[SevenNet-0 (machine-learned potential)] VMoSiN in #160, at 1.5 GPa (remark: doubtful: it relaxed to a cell whose proportions differ from the given one's by over 8%): volume = 11.7 Å3/atom
[PET-OMat-S (machine-learned potential)] C (carbon) in #227, -1% biaxial strain in the (111) plane: volume = 5.6 Å3/atom; vs measured: unstrained C (Fd-3m): volume 5.67 Å³/atom (323 K, diffraction)
[CHGNet 0.3.0 (machine-learned potential)] ZrN (zirconium(III) nitride) in #194, +0.75% uniaxial strain along [11-20]: volume = 12.2 Å3/atom; vs measured: unstrained ZrN (Fm-3m): volume 11.99 Å³/atom (diffraction)
[r2SCAN] trigonal tellurium: volume = 36.0 Å3/atom; vs measured: volume 33.94 Å³/atom (diffraction)
[PBEsol] LaMn2Li3 in P6/mmm, +1.2% uniaxial strain along [1-100]: volume = 18.9 Å3/atom
[r2SCAN+D3(BJ)] TaMo3S8 in P-6m2, +1.5% uniaxial strain along [0001]: volume = 18.5 Å3/atom
[SevenNet-0 (machine-learned potential)] AlGa3O6 in R3: volume = 9.7 Å3/atom
[GFN1-xTB (tight binding)] GeSi9 in R3m, -3% biaxial strain in the (0001) plane: volume = 21.3 Å3/atom